formula, symmetry, case, method, atomic volume [A^3/atom], observed
BiCuO₃, R3̄c, -, PBE+D3(BJ), 14, -
MoWS4, P-6m2, -, PBE+D3(BJ), 17, -
SC16 GaAs, Pa3̄, -3% (111) biaxial strain, MACE-MPA-0+D3(BJ) (machine-learned potential), 20, unstrained GaAs (F-43m): volume 22.59 Å³/atom (diffraction)
VCu₃O₄, I4̄2m, -, DFT-PBE, 12, -
AlCu₂Ag, F4̄3m, under 6 GPa, DFT-PBEsol, 13, -
W₂Ta₂ZrC₅, Imm2, -, PET-OMat-S (machine-learned potential), 11, -
NbTi₉, P6̄m2, under 20 GPa, CHGNet 0.3.0 (machine-learned potential), 15, -
CSn₅, P3m1, -, PET-OMat-S (machine-learned potential), 30, -
MgNa₄Te₂Cl₂, I4/mmm, -2.25% [110] uniaxial strain, SevenNet-l3i5 (machine-learned potential), 26, -
PbPt₂YP, P4/nmm, -, DFT-PBEsol, 20, -
zinc-blende Sn₀.₅Ge₀.₅, -, -, GFN1-xTB (tight binding), 28, -
hexagonal Ge2Sb2Te5, P-3m1, -0.8% biaxial strain in the (0001) plane, rVV10, 31, -
Cd₂AgCCl, Imma, Cm-ordered, PET-OMAD-S (machine-learned potential), 18, -
NaZnCO3F, P-6m2, -, DFT-r2SCAN, 11, -
CrY₂CaO₆, R3̄, under 12 GPa, DFT-PBEsol, 11, -
wurtzite InN, P63mc, +0.8% uniaxial strain along [0001], WC, 16, unstrained InN (P63mc): volume 15.39 Å³/atom (diffraction)
HfSn3S8, P4/mmm, at 5 GPa, PET-OMat-S (machine-learned potential), 21, -
Mo₂TiTa, Cmm2, -, MACE-MPA-0 (machine-learned potential), 17, -
B2 RuSc, -, -, DFT-PBE, 17, volume 16.43 Å³/atom (diffraction)
AlIn₂Cu₃O₆, C2/m, under 6 GPa, SevenNet-0 (machine-learned potential), 12, -
layered hexagonal AlN, P63/mmc, started as P63/mmc, PBE+D3(BJ), 10, AlN (P63mc): volume 10.43 Å³/atom (diffraction)
PbSi₇C₈, R3m, -, PET-OMat-S (machine-learned potential), 11, -
Al8Te2Se3S3, Cm, -, rev-vdW-DF2, 25, -
ordered Ba₀.₅Ca₀.₅Se, R3̄m, under 6 GPa, MACE-MPA-0 (machine-learned potential), 28, -